First-principles data

compound	symmetry	case	method	remark	result	experiment
LuAlZrO5	Amm2	P = 6 GPa	r2SCAN meta-GGA	-	hole effective mass (harmonic mean over directions) 1.856 m0	-
In2AlN3	I-4m2	-	r2SCAN meta-GGA	-	V/N 13.7 Å3/atom	-
Fe3Pt	P4/mmm	on the lattice of Fe3Co	DFT-LDA	-	total magnetic moment per atom 1.85 μ_B/atom	unstrained Fe3Pt (Cu3Au type, Pm-3m): saturation moment per atom 2.24 μB (0 K, ordered state)
silica	Fd-3m	under uniaxial strain of +1.2% in the [001] direction	PBE+D3(BJ)	-	E_strain 0.594 meV/atom; uniaxial normal stress (compression negative) 0.923 GPa	-
ordered Hf0.25Zr0.25Ti0.5Si	Pmm2	-	r2SCAN meta-GGA	-	lattice parameter a 3.667 Å; unit-cell parameter b 7.514 Å; unit-cell parameter c 4.771 Å; mass density 6.035 g/cm³; average nearest-neighbour interatomic distance 2.611 Å	-
aluminum niobate	P-4m2	-	DFT (PBEsol)	doubtful	CBM effective mass 0.70 m0	-
La2NiZnSb4	P-4m2	-2.4% isotropic strain within the (110) plane	DFT (PBE)	-	V/N 25.0 Å3/atom	-
ordered PbZr0.5Ti0.5O3	Pmm2	-	DFT (PBE)	doubtful	hole effective mass (harmonic mean over directions) 0.545 m0	-
SrCaPt3O8	R3m	-	DFT-LDA	-	hole effective mass (harmonic mean over directions) 2.544 m0	-
LaSiGeTaO8	I-4m2	+1.5% biaxial strain in the (100) plane	DFT (PBEsol)	doubtful	CBM effective mass 2.02 m0	-
K4RuIrO6	C2	-	DFT (PBE)	-	density of states within about 0.4 eV of the Fermi energy 0.459 states/eV per atom; spin polarization near EF 2.69 %; largest atomic spin magnetic moment 0.744 μB	-
Zn4S3O	P3m1	-2% isotropic strain within the (0001) plane	HSE06 hybrid DFT	-	calculated Eg (direct) 1.807 eV	-
GeSi2	I-4m2	under uniaxial strain of +2% in the [001] direction, other dimensions fixed	GW (G0W0 from PBE)	-	calculated band gap 0.97 eV	-
TaReS3Te	P3m1	-	DFT-LDA	-	density of states within about 0.2 eV of the Fermi energy 0.609 states/eV per atom	-
PbHgSeTe	Pmm2	-	DFT (PBE)	-	V/N 39.0 Å3/atom	-
cubic PbHfO3	Pm-3m	-	PW91	doubtful	hole effective mass (harmonic mean over directions) 0.518 m0	-
In4P3As	Amm2	-	r2SCAN+rVV10	doubtful: it includes the strain energy of another functional's geometry	heat of formation -0.34 eV/atom	-
BiAsS4	I41/a	-	SevenNet-l3i5 (machine-learned potential)	-	G_VRH 9.15 GPa; VRH-averaged elastic modulus E 25.78 GPa; second-order elastic constant C11 66.24 GPa; second-order elastic constant C12 43.34 GPa; second-order elastic constant C13 36.84 GPa; second-order elastic constant C33 61.29 GPa	-
Mn2Fe5Co	Amm2	-	DFT (PBE)	-	total magnetic moment per atom 1.86 μ_B/atom	-
diamond-structure lead	Fd-3m	-	r2SCAN meta-GGA	-	V/N 41.6 Å3/atom	Pb (Fm-3m): volume 30.32 Å³/atom (diffraction)
Hf2CN	R-3m	+1% isotropic strain within the (0001) plane	MACE-MPA-0 (machine-learned potential)	-	V/N 12.3 Å3/atom	-
CuMnRh2F12	P-1	-	PET-OMat-S (machine-learned potential)	not the ground state	G_VRH 22.37 GPa; VRH-averaged elastic modulus E 53.40 GPa	-
TiVS2Se2	P3m1	-	PBE+D3(BJ)	-	total magnetic moment per atom 0.13 μ_B/atom	-
PbTiO3	Imma	-	DFT (PBE)	doubtful	CBM effective mass 0.71 m0	-